Calculated properties

hexagonal ZrSSe (P6₃mc) by DFT (LDA) (remark: doubtful) => DOS near E_F (about ±0.2 eV) 0.216 states/eV per atom
NiRu (P4/mmm), on the lattice of NiFe by PET-OMat-S (machine-learned potential) (remark: without LO-TO splitting) => top zone-centre optical mode 301 cm⁻¹
HfWC2 (P4/mmm) by PET-OMAD-S (machine-learned potential) => volume per atom 11.1 Å^3/atom
HfTiGe2Si2 (F222) by DFT-PBE => formation energy per atom -0.44 eV atom⁻¹
trigonal Mg₃Sb₂ by DFT-PBEsol => G_VRH 19.26 GPa, modulus of elasticity (Hill average) 50.62 GPa, elastic stiffness coefficient c11 76.47 GPa, elastic stiffness coefficient c12 39.53 GPa, elastic stiffness coefficient c13 23.90 GPa, elastic stiffness coefficient c33 81.82 GPa [experiment: shear modulus = 15.7 GPa (resonant ultrasound spectroscopy), Young's modulus = 41 GPa (approximate value)]
Au2PCl (R3m) by PBEsol+D4 => formation energy per atom 0.07 eV atom⁻¹
tetragonal BaCaTi₂O₆ (P4/mmm), P4/mmm ordering, 67% unlike pairs by MACE-MPA-0 (machine-learned potential) => energy relative to the ordered Fm3̄m structure -4.466 meV per atom
4H-SiC (P6₃mc), initial structure: P63mc by DFT-PBE => ΔE relative to P3m1 -0.77 meV per atom
tetragonal SrPbTiSnO₆ (P4₂/mmc) by DFT-PBE => highest phonon frequency at q = 0 for the cell used in the calculation 786.1 cm⁻¹, energy relative to the ordered F4̄3m structure 8.144 meV per atom
trigonal MgBe₂P₂ (P3̄m1), -2.4% strain along [112̄0], no Poisson relaxation by HSE06@PBE => computed minimum direct band gap 3.299 eV
Zn5SSe2Te2 (Imm2), -2.4% uniaxial strain along [100] by DFT (LDA) => harmonic mean of the directional hole effective masses 0.187 m0
CaCoOS (Cmcm) by DFT-PBE => volume per atom 15.5 Å^3/atom